crystal	space group	system	method	remark	result	measured
monoclinic Cd2K2STeSe	Cm	(001) in-plane biaxial strain of -0.75%	GGA-PBEsol	doubtful	hole effective mass (harmonic mean over directions) 0.464 mₑ	-
Pb$_{2}$TaNbO$_{7}$	Amm2	-	r²SCAN	-	V/N 14.1 Å³ per atom	-
O	P4$_{2}$/mnm	pressurized to 4.5 GPa	r²SCAN	-	total magnetic moment per atom 1.00 Bohr magnetons per atom	-
Be$_{3}$Zn$_{3}$SeTe$_{5}$	P3m1	-	SCAN+rVV10	-	V/N 24.2 Å³ per atom	-
Zr2Ga3	Cmcm	-	GGA-PBEsol	-	DOS near E$_{F}$ (about ±0.2 eV) 0.450 states/eV per atom; Hill-averaged shear modulus G$_{H}$ 68.39 GPa; Young's modulus (Voigt–Reuss–Hill average) 172.3 GPa; isotropic Poisson ratio (VRH) 0.260; longitudinal acoustic velocity (polycrystalline average) 5.383 km s⁻¹; transverse sound velocity v$_{t}$ of the polycrystalline aggregate 3.067 km s⁻¹	-
SnSe$_{2}$	R-3m	-	HSE06	-	calculated electronic band gap 1.04 eV	SnSe2 (1T layered hexagonal (trigonal), P-3m1): band gap 1.0 eV (optical absorption)
AtIBr$_{2}$	Cmc2$_{1}$	pressurized to 4 GPa	r2SCAN+D3(BJ)	-	hole effective mass (harmonic mean over directions) 1.364 mₑ	-
Pb$_{2}$HgS$_{2}$Cl$_{2}$	C2/m	-	GGA-PBEsol	doubtful	hole effective mass (harmonic mean over directions) 2.153 mₑ	-
TiAl3-type Pd$_{3}$In	I4/mmm	-	PET-OMat-S (machine-learned potential)	-	c$_{44}$ 73.20 GPa; isotropic Poisson ratio (VRH) 0.357; longitudinal acoustic velocity (polycrystalline average) 4.269 km s⁻¹; transverse sound velocity v$_{t}$ of the polycrystalline aggregate 2.014 km s⁻¹; Debye temperature Θ$_{D}$ from the average sound velocity 265.4 K	-
BaAg2GeSSe3	Cm	-	HSE06	-	calculated lowest direct bandgap 1.614 eV	-
PbZn$_{4}$S$_{3}$Se$_{2}$	I4mm	-	HSE06	doubtful: it includes the strain energy of another functional's geometry	formation energy -0.53 eV/atom	-
Ti$_{5}$C$_{4}$N	Immm	biaxially strained by +1.5% in the (010) plane	MACE-MPA-0 (machine-learned potential)	-	E(ε) − E(0) 8.992 meV atom⁻¹; average in-plane stress (tensile positive) 9.197 GPa	-
Ba$_{4}$Hf$_{3}$O$_{10}$	I4/mmm	-	GGA-PBEsol	-	Hill-averaged shear modulus G$_{H}$ 81.33 GPa; Young's modulus (Voigt–Reuss–Hill average) 205.9 GPa; c$_{11}$ 305.0 GPa; c$_{12}$ 72.53 GPa; c$_{13}$ 76.15 GPa	-
C$_{6}$H$_{4}$N$_{2}$Se	P2$_{1}$/c	pressurized to 1.5 GPa	r2SCAN+rVV10	doubtful	hole effective mass (harmonic mean over directions) 5.071 mₑ	-
RuNi$_{3}$SiGe	P-6m2	-	r²SCAN	-	R(589 nm) 53.45 %; real refractive index (589 nm) 2.466; extinction coefficient at 589 nm 3.029; real refractive index (193 nm) 2.366; extinction coefficient at 193 nm 2.256	-
LaMnC$_{2}$	P4$_{1}$	-	BLYP	-	DOS near E$_{F}$ (about ±0.4 eV) 0.474 states/eV per atom; spin polarization near the Fermi level -51.12 %; highest spin moment of any atom 2.422 Bohr magnetons	-
Se3Te2	Cc	+3.6% biaxial strain in the (001) plane	r2SCAN+D3(BJ)	-	calculated electronic band gap 1.06 eV	Te0.4Se0.6 (alloy, P3121): band gap 1.25 eV (film, transmittance and reflectance)
Mn$_{3}$Co$_{4}$Ge	Cmmm	-	r²SCAN	-	V/N 11.6 Å³ per atom	-
Heusler Mn$_{2}$VAl	-	-	MVS	doubtful	total magnetic moment per atom 0.98 Bohr magnetons per atom	saturation moment per atom 0.485 μB (full Heusler, 5 K, magnetisation)
NaLaSn2O6	P4/mmm	-	MACE-MPA-0 (machine-learned potential)	-	bulk elastic modulus 153 GPa	-
C$_{26}$H$_{10}$N$_{4}$Se$_{4}$	P-1	cell parameters taken from C$_{26}$H$_{10}$N$_{4}$S$_{4}$	HISS+SOC	-	calculated electronic band gap 0.85 eV	-
CoCuAuNi2	P4mm	+1.6% biaxial strain in the (001) plane, other dimensions held	GGA-PBEsol	-	total magnetic moment per atom 0.51 Bohr magnetons per atom	-
CuZnHgBSe$_{4}$	I-4	-	HSE06	-	V/N 21.1 Å³ per atom	-
Mg$_{3}$MoN$_{4}$	C2/m	-	HSE06	-	V/N 12.1 Å³ per atom	-
Zr$_{2}$Si	Pnma	-	rMS-RPBEl	doubtful: it includes the strain energy of another functional's geometry	energy per atom referenced to the P4/nmm structure -2.85 meV atom⁻¹	-
InB$_{3}$N$_{2}$P$_{2}$	Pmm2	biaxially strained by -1.5% in the (010) plane	AK13	-	R(589 nm) 28.42 %; real refractive index (589 nm) 2.773; extinction coefficient at 589 nm 1.122; real refractive index (193 nm) 2.300; extinction coefficient at 193 nm 0.752	-
Ga$_{3}$AlN$_{3}$P	Imm2	Cm-type order, 42% pairs of dissimilar atoms	r²SCAN	-	formation energy -0.58 eV/atom	-
NbCu$_{2}$	Fd-3m	-	rSCAN	-	DOS near E$_{F}$ (about ±0.2 eV) 0.771 states/eV per atom; spin polarization near the Fermi level -14.80 %; highest spin moment of any atom 0.972 Bohr magnetons	-
EuAu$_{3}$Ga	I4mm	-	MACE-MPA-0 (machine-learned potential)	doubtful: it relaxed to a cell whose proportions differ from the given one's by over 8%	formation energy -0.56 eV/atom	-
Sb$_{2}$STe$_{2}$	P2/m	+2% [010] uniaxial strain	PET-MAD-S 1.6+D3(BJ) (machine-learned potential)	-	E(ε) − E(0) 1.946 meV atom⁻¹; uniaxial stress σ (positive in tension) 1.005 GPa	-
VSeS	R-3m	cell parameters taken from TaSeS	r2SCAN+D3(BJ)	-	mean distance to the closest neighbouring atom 2.451 Å; ⟨d⟩ from the V site to its 6 NNs 2.451 Å	-
Cu$_{4}$NiCd	P4/mmm	-	HSE06	doubtful: it includes the strain energy of another functional's geometry	formation energy 0.08 eV/atom	-